## double perovskite SmNaCs<sub>2</sub>Cl<sub>6</sub>
PBEsol results
calculated band gap: 0.00 eV
experiment: SmNaCs2Cl6 (Fm-3m): optical gap 4.71 eV (nanostructure, UV-vis absorption)

## Bi<sub>2</sub>CaO<sub>6</sub> [P-31m], -1% biaxial strain in the (10-10) plane
HSE06 results
calculated band gap: 2.78 eV

## CO<sub>2</sub> [Pbcn]
B1WC results
calculated band gap: 8.36 eV

## Cu<sub>8</sub>Ge [I4/mmm], +1% biaxial strain in the (001) plane
r²SCAN results
calculated band gap: 0.00 eV

## Ti<sub>8</sub>SiGeC<sub>4</sub>S<sub>2</sub> [Imm2]
r²SCAN results
calculated band gap: 0.00 eV

## Sn<sub>2</sub>Rh<sub>3</sub>Ba [P6/mmm]
r2SCAN+SOC results
calculated band gap: 0.00 eV

## Ir<sub>3</sub>TiY<sub>2</sub> [P4/mmm]
LAK results
calculated band gap: 0.00 eV

## Cu<sub>4</sub>Au<sub>5</sub>Pd [Cmmm]
PBEsol results
calculated band gap: 0.00 eV

## TiCaF<sub>6</sub> [R-3m]
M06-SX results
calculated band gap: 7.33 eV

## Al<sub>5</sub>GaP<sub>4</sub>As<sub>2</sub> [Cm], +2% biaxial strain in the (001) plane
LDA results
calculated band gap: 1.31 eV

## GeSi<sub>5</sub> [P2/c], +3% biaxial strain in the (001) plane, other dimensions held
HSE06 results
calculated band gap: 0.87 eV

## Ru<sub>3</sub>CoW [Cm], -0.5% uniaxial strain along [001]
vdW-DF results
calculated band gap: 0.00 eV

## Ni3GeS2 [P63/mmc]
PBEsol+DMFT results
calculated band gap: 0.00 eV

## Y2Co2In [P4/mbm]
HSE06 results
calculated band gap: 0.00 eV

## In2SnSTe2 [P3m1], on the lattice of In2GeSTe2
HSE06 results
calculated band gap: 0.00 eV

## SnRb<sub>2</sub>SeTe [P2<sub>1</sub>/m]
BLYP results
calculated band gap: 0.97 eV

## Ge<sub>4</sub>SiC [P3m1], at 5 GPa
rSCAN results
calculated band gap: 0.00 eV

## Ba<sub>4</sub>SbTe<sub>2</sub>Cl [I4/mmm]
r2SCAN+rVV10 results
calculated band gap: 0.86 eV

## RuCoNi2Al6 [P3m1]
HSE12 results
calculated band gap: 0.00 eV

## C<sub>16</sub>H<sub>4</sub>I<sub>4</sub>N<sub>4</sub> [P-1], at 1.5 GPa
HSE12s results
calculated band gap: 1.71 eV

## In<sub>4</sub>K<sub>4</sub>As<sub>3</sub>P [P1]
r2SCAN+SOC results
calculated band gap: 0.69 eV

## Sr<sub>2</sub>Ca<sub>2</sub>SiGe [P-4m2], at 1.5 GPa
r²SCAN results
calculated band gap: 0.57 eV

## In<sub>4</sub>P<sub>3</sub>Bi [I-42m]
optB88-vdW results
calculated band gap: 0.00 eV

## In<sub>2</sub>Sc<sub>3</sub>YN<sub>6</sub> [Amm2], -3.6% biaxial strain in the (001) plane, other dimensions held
r²SCAN results
calculated band gap: 1.02 eV